Sb2SSeI2 (Pmc21), sheet, 2 layers by LDA → VBM depth below vacuum 6.0 eV
ordered In0.25Ga0.75Se (P21/m), sheet, 3L by PBE+D3(BJ) (remark: doubtful) → VBM depth below vacuum 5.3 eV
thallium chloride (TlCl) (Fm-3m), (001) surface plane, 13.1 Å thick layer by PBE0@PBE → VBM depth below vacuum 6.6 eV
SrCaOsH6 (F-43m), (110) surface plane, 10.4 Å thick layer by GGA-PBEsol → VBM depth below vacuum 4.0 eV
InGaAlAs3 (P3m1), (11-20) surface plane, 8.2 Å thick layer by LDA → VBM depth below vacuum 5.3 eV
beta-tin nitride, (0001) surface plane, 3.5 Å thick layer by PBE+D3 → VBM depth below vacuum 6.0 eV; vs measured: Sn3N4 (Fd-3m): ionisation energy = 5.9 eV (film)
ferroelectric lithium niobate, (11-20) surface plane, 5.1 Å thick layer by GGA-PBEsol → VBM depth below vacuum 6.4 eV
SnSi3 (P3m1), (11-20) surface, 6.1 Å film, hydrogen-capped by GGA-PBE → VBM depth below vacuum 5.1 eV
GeSb2SeTe3, sheet by GGA-PBEsol (remark: doubtful) → VBM depth below vacuum 5.0 eV
LiBeBO3 (P-1), (010) surface plane, 7.9 Å thick layer by HSE06@PBE → VBM depth below vacuum 7.5 eV
diamond cubic Si (Fd-3m), (111) surface, 12.6 Å film, hydrogen-capped by GGA-PBE → VBM depth below vacuum 4.8 eV
YGaAlN3 (P21), (100) surface plane, 15.3 Å thick layer by WC → VBM depth below vacuum 3.6 eV
titanium dioxide-II (Pbcn), (001) surface plane, 4.9 Å thick layer by GGA-PBE → VBM depth below vacuum 7.0 eV; vs measured: TiO2 (P42/mnm): ionisation energy = 7.36 eV (single crystal, (001) face, photoelectron spectroscopy)
zirconium nitride bromide (ZrNBr), sheet by r²SCAN → VBM depth below vacuum 6.6 eV
ordered Cd0.5Zn0.5S, (11-20) film, film thickness ~8 Å, plane indexed on the ordered lattice by PBE+D3(BJ) → VBM depth below vacuum 6.1 eV
InGa2Sb3 (I-4m2), (100) surface plane, 8.7 Å thick layer by PBEsol+D3 → VBM depth below vacuum 4.4 eV
aluminum phosphide (AlP), sheet by GGA-PBE → VBM depth below vacuum 5.4 eV
ordered Ge0.5Si0.5O2 (P21), (001) surface plane, 14.1 Å thick layer by LDA → VBM depth below vacuum 8.1 eV
boron arsenide (BAs) (P63/mmc), sheet, 4L by rev-vdW-DF2 → VBM depth below vacuum 5.2 eV
ordered Si0.5Ge0.5 (P-3m1), (11-20) surface plane, 11.9 Å slab, dangling bonds saturated with H by GGA-PBE → VBM depth below vacuum 4.5 eV
strontium fluoride (SrF2), (111) film, thickness: approx. 10 Å by GGA-PBE → VBM depth below vacuum 7.7 eV
InCu3O2 (R-3m), (0001) surface plane, 13.1 Å thick layer by GGA-PBE → VBM depth below vacuum 4.4 eV
CuPt-ordered GaInAs2 (R3m), (11-20) surface, 6.2 Å film by LDA → VBM depth below vacuum 5.2 eV
sphalerite-type cadmium selenide, (110) surface plane, 8.6 Å thick layer by LDA → VBM depth below vacuum 6.0 eV; vs measured: CdSe (wurtzite, P63mc): ionisation energy = 6.62 eV ((110) face, photothreshold)
rock salt strontium telluride, (110) surface plane, 18.7 Å thick layer by GGA-PBE → VBM depth below vacuum 4.1 eV
Sc2AlN3 (Immm), (010) surface plane, 8.9 Å thick layer by GGA-PBE → VBM depth below vacuum 3.8 eV
Hg2ZnSeTe2 (Imm2), (100) surface, 6.6 Å film by HSEsol → VBM depth below vacuum 5.5 eV
cubic zinc sulfide, (110) surface plane, 15.4 Å thick layer by LDA → VBM depth below vacuum 6.2 eV; vs measured: ionisation energy = 7.5 eV ((110) face, photoemission)
Cs2HfCl6 (Fm-3m), (111) surface, 11.9 Å film by HSE06@PBE → VBM depth below vacuum 7.8 eV
LiCoF4 (P21/c), (010) surface plane, 7.2 Å thick layer by GGA-PBE (remark: not the ground state) → VBM depth below vacuum 7.6 eV
CdHgSSe (R3m), (11-20) surface plane, 8.6 Å thick layer by GGA-PBE → VBM depth below vacuum 5.7 eV
rock-salt MgSe (Fm-3m), (001) surface, 5.4 Å film by HSE06@PBE → VBM depth below vacuum 6.1 eV